Within PBE, Pb3Ti2SnO9 in No. 8 is found to have a lattice constant a of 11.22 Å, a lattice constant b of 5.472 Å, a lattice constant c of 7.323 Å, a density of 7.418 g/cm³, a mean distance to the nearest neighbour of 2.021 Å and a β of the conventional cell of 102.5 °.
As measured, unstrained SiC (4H, P63mc) has a = 3.08 Å (may contain about 1 at% Al, X-ray diffraction) and a density of 3.22 g/cm³ (298 K, from lattice parameters). Within PBE, 4H-carborundum in No. 186 (biaxially strained by +2.4% in the (0001) plane) is found to have a lattice constant a of 3.167 Å, a lattice constant c of 10.08 Å, a density of 3.041 g/cm³, a mean distance to the nearest neighbour of 1.905 Å, a shortest distance from C to its first shell of neighbours of 1.902 Å and a longest distance from C to its first shell of neighbours of 1.931 Å.
WTaCN in Pm (+3% biaxial strain in the (001) plane) was studied in r2SCAN, where its lattice constant a equals 5.215 Å, its lattice constant b equals 3.013 Å, its lattice constant c equals 11.39 Å, its density equals 14.51 g/cm³, its mean distance to the nearest neighbour equals 2.211 Å and its shortest distance from W to its first shell of neighbours equals 2.166 Å.
CuInO2 in P4mm (at 4 GPa) was studied in PBE, where its lattice constant a equals 3.955 Å, its lattice constant c equals 3.080 Å, its density equals 7.251 g/cm³, its mean distance to the nearest neighbour equals 2.076 Å, its shortest distance from Cu to its first shell of neighbours equals 1.983 Å and its longest distance from Cu to its first shell of neighbours equals 1.983 Å.
When FeAsS (P21/c) is measured, a = 5.761, b = 5.684, c = 5.767 Å (single crystal, 298 K, single-crystal X-ray diffraction, on the paper's own axes). When unstrained FeAsS (arsenopyrite, P21/c) is measured, the density is 6 g/cm³. iron arsenide sulfide in No. 14 (biaxially strained by -4.5% in the (100) plane) was studied in PBE (remark: doubtful), where its lattice constant a equals 5.791 Å, its lattice constant b equals 5.412 Å, its lattice constant c equals 5.498 Å, its density equals 6.716 g/cm³, its mean distance to the nearest neighbour equals 2.180 Å and its shortest distance from S to its first shell of neighbours equals 2.120 Å.
SrCoNO2 in No. 123 was studied in PBEsol, where its lattice constant a equals 3.991 Å, its lattice constant c equals 3.427 Å, its density equals 5.857 g/cm³ and its mean distance to the nearest neighbour equals 2.010 Å.
In the lab, LaMn2Ni3 (P6/mmm) shows a = 5.174, c = 4.145 Å (CaCu5 type, powder, nominal composition, neutron diffraction). Within PBEsol, LaMn2Ni3 in P6/mmm is found to have a lattice constant a of 5.094 Å, a lattice constant c of 3.914 Å, a density of 8.020 g/cm³ and a mean distance to the nearest neighbour of 2.530 Å.
ordered Mg0.5Zn0.5Se in No. 156 (P3m1 ordered phase, 50% dissimilar pairs) was studied in LDA, where its lattice constant a equals 4.041 Å, its lattice constant c equals 26.62 Å, its density equals 4.370 g/cm³ and its mean distance to the nearest neighbour equals 2.449 Å.
Within PBEsol, NiAgSi4 in No. 123 (biaxially strained by -1% in the (001) plane) is found to have a lattice constant a of 3.725 Å, a lattice constant c of 6.607 Å, a density of 5.052 g/cm³, a mean distance to the nearest neighbour of 2.392 Å, a shortest distance from Ag to its first shell of neighbours of 2.651 Å and a longest distance from Ag to its first shell of neighbours of 2.651 Å.
Experiment gives MnPd (P4/mmm) a = 2.877, c = 3.585 Å (diffraction). Within PBE, L10 MnPd in P4/mmm is found to have a lattice constant a of 2.842 Å, a lattice constant c of 3.658 Å, a density of 9.072 g/cm³ and a mean distance to the nearest neighbour of 2.717 Å.
Within PBE, Pb6S5Se in P-3m1 is found to have a lattice constant a of 4.269 Å, a lattice constant c of 20.92 Å, a density of 7.453 g/cm³, a mean distance to the nearest neighbour of 3.012 Å, a shortest distance from S to its first shell of neighbours of 3.004 Å and a longest distance from S to its first shell of neighbours of 3.008 Å.
Al3P2As in No. 156 was studied in PBE, where its lattice constant a equals 3.938 Å, its lattice constant c equals 19.41 Å, its density equals 2.775 g/cm³, its mean distance to the nearest neighbour equals 2.406 Å, its shortest distance from As to its first shell of neighbours equals 2.439 Å and its longest distance from As to its first shell of neighbours equals 2.483 Å.